When AlF3 (R-3m) is calculated with WC, the G_Hill is 81.55 GPa, the Young's modulus (Voigt–Reuss–Hill average) is 201.2 GPa, the elastic constant C11 is 228.7 GPa, the elastic constant C12 is 59.73 GPa, the elastic constant C13 is 90.41 GPa and the elastic constant C33 is 194.2 GPa.
When a (0001)-oriented film of Ga2O3 (~9 Å thick, outermost Ga replaced by In) is calculated with DFT-PBE, the electron affinity (EA) is 3.6 eV.
We ran DFT-PBE on the orthorhombic SrF2(010) surface (t_film = 5.7 Å) and found that its electron affinity (EA) is 1.3 eV.
When cubic BaCl2 (Fm-3m) is calculated with DFT-PBEsol, the computed direct gap Eg,dir is 5.530 eV.
We ran DFT-PBE on La3YAl4O12 (Im-3m) and found that its volume per atom is 11 Å3/atom.
We ran DFT-PBEsol on the TiRuGe(001) surface (P4/nmm) (t_film = 6.1 Å) and found that its surface energy γ is 1.1 J m⁻².
We ran DFT-PBE on a neutral Al vacancy (V_Al) (site 1 of 2) in In2AlAs3 (P3m1) (48-site supercell) (remark: doubtful) and found that its total spin magnetic moment of the cell is 0.998 μ_B.
Measurements on CdO (Fm-3m) find a bulk modulus of 150 GPa (powder, high-pressure X-ray diffraction). We ran MACE-MPA-0 (machine-learned potential) on CdO (F-43m) and found that its bulk modulus is 89 GPa.
We ran HSE06@PBE on a sheet of ZnI2 (P42/nmc) (1 layer) and found that its electron affinity (EA) is 2.8 eV.
When CdTe (zinc blende, F-43m) is measured, the electron affinity is 4.28 eV (300 K). We ran MS2 on the wurtzite CdTe(10-10) surface (P63mc) (t_film = 7.9 Å) and found that its electron affinity (EA) is 3.8 eV.
When Cd3ZnTe3Se (R3m) is calculated with DFT-PBE, the bulk modulus is 39 GPa.
When the tetragonal YC2(100) surface (I4/mmm) (t_film = 9.1 Å) is calculated with PET-OMat-S (machine-learned potential), the surface energy γ is 1.1 J m⁻².
We ran DFT-PBE on a (101) film of CaCo2As2 (about 11 Å thick (on the ordered crystal's own axes), with Ge for the outermost As) and found that its WF is 4.4 eV.
When S at the Se position (S_Se) (next to 1 Pt and 2 Ti) in TiPtSe2Te2 (Pm) (substituted fraction x = 1/8) is calculated with optB86b-vdW (remark: doubtful: it includes the strain energy of another functional's geometry), the ΔE_sub is -0.4 eV.
We ran DFT-PBEsol on ordered AlAs0.75Sb0.25 (Pmm2) (remark: doubtful) and found that its directionally averaged hole effective mass (harmonic mean) is 0.358 mₑ.
As measured, VO2 (P21/c) has a work function of 4.81 eV. We ran vdW-DF2 on the (100) surface of rutile VO2 (P42/mnm) (4.5 Å film) and found that its WF is 5.7 eV.